Calculated properties

* TaVSi2 (Pmmm): DFT-LDA density of states within about 0.2 eV of the Fermi energy 0.582 states/eV per atom, average vF 5.225 10⁵ m/s
* Mn4CuMgO8 (F-43m): DFT (PBE) magnetization M 0.65 μ_B/atom
* ordered NiGe0.25Si0.75 (R3), -0.5% (0001) biaxial strain: DFT (PBE) atomic volume 11.9 A^3/atom
* zinc-blende InSb (F-43m), -0.5% uniaxial strain along [111]: r2SCAN+rVV10 atomic volume 34.7 A^3/atom; vs measured: unstrained InSb (F-43m): volume 33.98 Å³/atom (diffraction)